| Compound | Symmetry | System | Functional | a-axis length [angstrom] | c lattice constant [angstrom] | D_calc [g/cm^3] | Mean nearest-neighbour (NN) spacing [angstrom] | Minimum first-shell distance around O [angstrom] | Maximum distance from O to its first-shell neighbors [angstrom] | experiment |
|---|---|---|---|---|---|---|---|---|---|---|
| IrCdSr₃O₆ | R-3c | (0001) biaxial strain, ε = +0.8% | DFT (LDA) | 9.485 | 11.52 | 7.368 | 2.164 | 2.005 | 2.005 | unstrained IrCdSr3O6 (R-3c): a = 9.657 Å (powder) |